| crystal | space group | case | measured | method | remark | highest Γ-point phonon frequency [1/cm] |
|---|---|---|---|---|---|---|
| CsRbO2Cl | Cm | - | - | r2SCAN | without LO-TO splitting | 1199 |
| Cu2HgSiSeTe3 | No. 8 | - | - | PBEsol | without LO-TO splitting | 365 |
| Cu3Au-type Pt3Cd | - | +1.6% biaxial strain in the (001) plane | - | LDA | without LO-TO splitting | 198 |
| NiAs-type SnCu | No. 194 | -2.4% biaxial strain in the (10-10) plane | - | HSE03 | without LO-TO splitting | 251 |
| Sn5S2Se3 | No. 139 | - | - | r2SCAN | without LO-TO splitting | 183 |
| SrRu2O6 | No. 162 | -0.8% biaxial strain in the (10-10) plane | unstrained SrRu2O6 (layered hexagonal, Ru honeycomb, P-31m): highest zone-centre phonon = 632.5 cm⁻¹ (powder, 300 K, polarized Raman) | GAM | without LO-TO splitting | 620 |
| YAlO2S | No. 99 | on the lattice of BiAlO2S | - | HSE06 | without LO-TO splitting | 581 |
| PdLiIn2 | No. 225 | - | - | PBEsol | without LO-TO splitting | 313 |
| ScPt3Al2 | No. 123 | - | - | PBEsol | without LO-TO splitting | 319 |
| Ca2PdNiZn | No. 44 | at 10 GPa | - | PBEsol | without LO-TO splitting | 266 |
| K2SrSnS4 | I-42m | -4.5% biaxial strain in the (001) plane, other dimensions held | - | r2SCAN | without LO-TO splitting | 339 |
| antiperovskite Ca3SnO | - | - | - | GAM | without LO-TO splitting | 269 |
| BaMgPH | P3m1 | - | - | PBEsol | without LO-TO splitting | 904 |
| perovskite LaScO3 | - | -1.2% uniaxial strain along [010] | - | PBEsol | without LO-TO splitting | 666 |
| Pt2S3Te | No. 156 | +1.5% biaxial strain in the (0001) plane | - | rVV10 | without LO-TO splitting | 297 |
| Na3LiH4S4 | No. 1 | - | - | PBEsol | without LO-TO splitting | 2561 |
| CoAlSi | No. 11 | at 6 GPa | - | MACE-MPA-0 (machine-learned potential) | without LO-TO splitting | 442 |
| orthorhombic perovskite KNbO3 | - | +2.4% biaxial strain in the (001) plane | unstrained KNbO3 (orthorhombic perovskite, Amm2): highest zone-centre phonon = 600 cm⁻¹ (ceramic, 300 K, Raman) | PBEsol | without LO-TO splitting | 550 |
| Si5CGe4 | No. 160 | -3% uniaxial strain along [0001], other dimensions held | - | r2SCAN | without LO-TO splitting | 777 |
| Ti2MoGa | No. 123 | - | - | PET-OMAD-S (machine-learned potential) | without LO-TO splitting | 299 |
| CdGeN2 | No. 122 | - | - | r2SCAN | without LO-TO splitting | 785 |
| RhIn2 | No. 36 | +1.5% uniaxial strain along [001] | - | PBEsol | without LO-TO splitting | 228 |
| CsNbCl6 | No. 148 | - | - | PET-MAD-S 1.6 (machine-learned potential) | without LO-TO splitting | 355 |
| Sr2AlTaO6 | No. 225 | on the lattice of Ba2AlTaO6 | - | SG4 | without LO-TO splitting | 788 |
| cassiterite (SnO2) | - | -1% uniaxial strain along [001] | unstrained SnO2 (rutile, P42/mnm): highest zone-centre phonon = 782 cm⁻¹ (single crystal, B2g) | r2SCAN | without LO-TO splitting | 767 |
| B4NPAs2 | Pm | - | - | MACE-MPA-0 (machine-learned potential) | without LO-TO splitting | 678 |
| InB3As4 | No. 115 | - | - | HSE06 | without LO-TO splitting | 682 |
| CsH2N | No. 8 | - | - | PBEsol | without LO-TO splitting | 3358 |
| Zr2VAl3 | No. 166 | +1.2% uniaxial strain along [0001] | - | PET-OMat-S (machine-learned potential) | without LO-TO splitting | 443 |
| R-Nb2O5 | No. 12 | +1% uniaxial strain along [010] | unstrained Nb2O5 (N, C2/m): highest zone-centre phonon = 995 cm⁻¹ (298 K) | PBEsol | without LO-TO splitting | 810 |
| NbNi6Ga | No. 187 | - | - | SevenNet-l3i5 (machine-learned potential) | without LO-TO splitting | 295 |
| Co2N | No. 58 | +2.4% biaxial strain in the (001) plane | - | PET-OMAD-S (machine-learned potential) | without LO-TO splitting | 606 |